Computed values

r2SCAN+rVV10 predicts that Ba2GeSe4 in P21/m has a volume per atom of 31 Å³/atom. In experiments on it, the volume is 30.72 Å³/atom (diffraction).
DFT (r2SCAN) predicts that triclinic Ti3Zr12CuPb16O48 in P1 has a volume per atom of 14 Å³/atom.
r2SCAN+rVV10 gives monoclinic Bi2Sn5In2 in C2/m a volume per atom of 28 Å³/atom.
HSEsol predicts that orthorhombic In20Bi11SbSe48 in F222 (spin polarisation off) has a volume per atom of 28 Å³/atom.
DFT (r2SCAN) predicts that monoclinic Hg7CuAg16Si8O32 in P2 has a volume per atom of 14 Å³/atom.
r2SCAN+rVV10 gives orthorhombic TaSe5 in Cmcm a volume per atom of 25 Å³/atom.
DFT-PBEsol gives hexagonal Zn2AuMg in P63mc a volume per atom of 17 Å³/atom.
r2SCAN+U+rVV10 gives triclinic Cr5P4O16 in P-1 a volume per atom of 12 Å³/atom.
r2SCAN+U predicts that rhombohedral lanthanum iron borate in R32 has a volume per atom of 10 Å³/atom. Experiment gives it a volume of 10.09 Å³/atom (diffraction).
DFT (r2SCAN) gives monoclinic Zr4CaTe2Se6 in C2/m a volume per atom of 28 Å³/atom.
DFT (r2SCAN) predicts that tetragonal InSrAs in P4/nmm has a volume per atom of 31 Å³/atom.
r2SCANh predicts that orthorhombic Sn7MnO16 in Immm has a volume per atom of 12 Å³/atom.
DFT (r2SCAN) predicts that monoclinic MnY15Ge16O56 in Cm has a volume per atom of 11 Å³/atom.
DFT (r2SCAN) predicts that monoclinic Sn2CuPtLa in P21/m has a volume per atom of 22 Å³/atom.
DFT (r2SCAN) gives orthorhombic SnTi5 in Cmmm a volume per atom of 18 Å³/atom.
hybrid DFT (HSE06) gives Cu3V2O8 in P-1 a volume per atom of 13 Å³/atom. Experiment gives it a volume of 11.98 Å³/atom (diffraction).
HSE06+D3 predicts that tetragonal In2CdGeN4 in I-42m has a volume per atom of 14 Å³/atom.
DFT (r2SCAN) gives monoclinic Sn6SiO8 in P21 a volume per atom of 19 Å³/atom. Experimentally, Sn6SiO8 (P63mc) has a volume of 18.77 Å³/atom (diffraction).
r2SCAN+rVV10 gives tetragonal CdLi2SiSe4 in I-4 a volume per atom of 24 Å³/atom.
DFT (r2SCAN) predicts that LiCuIn2S4 in I-4 has a volume per atom of 22 Å³/atom.
DFT (r2SCAN) gives rhombohedral CuGe64 in R-3m a volume per atom of 23 Å³/atom.
r2SCAN+rVV10 gives hexagonal KSbTeO6 in P-6c2 a volume per atom of 16 Å³/atom.
DFT (r2SCAN) gives monoclinic HfCa3Si2O9 in P21/c a volume per atom of 13 Å³/atom. When it is measured, the volume is 12.97 Å³/atom (diffraction).
DFT (r2SCAN) predicts that hexagonal Sr9Ge5 in P63/m has a volume per atom of 33 Å³/atom.
DFT (r2SCAN) gives monoclinic lanthanum zinc pentaborate in P21/c a volume per atom of 9 Å³/atom. Measurements on LaZnB5O10 (P21/c) find a volume of 9.43 Å³/atom (295 K, diffraction).
r2SCAN+U predicts that triclinic Mo7Ca8Ba8SeF56 in P1 has a volume per atom of 15 Å³/atom.
hybrid DFT (HSE06) gives monoclinic Ga2Sr3P4 in C2/c a volume per atom of 25 Å³/atom.
DFT (r2SCAN) predicts that Sc2O3 in R-3c has a volume per atom of 12 Å³/atom. In the lab, Sc2O3 (Ia-3) shows a volume of 11.80 Å³/atom (diffraction).
r2SCAN+rVV10 predicts that monoclinic TlHP2O7 in P21/c has a volume per atom of 13 Å³/atom. Experiment gives TlHP2O7 (P21/c) a volume of 12.65 Å³/atom (295 K, diffraction).
DFT (r2SCAN) gives triclinic IrPa3Sr8F44 in P1 a volume per atom of 16 Å³/atom.
r2SCAN+rVV10 predicts that tetragonal Ga3PtNd in I-4m2 has a volume per atom of 19 Å³/atom.
r2SCAN+rVV10 predicts that BaCdPF in P4/nmm has a volume per atom of 22 Å³/atom.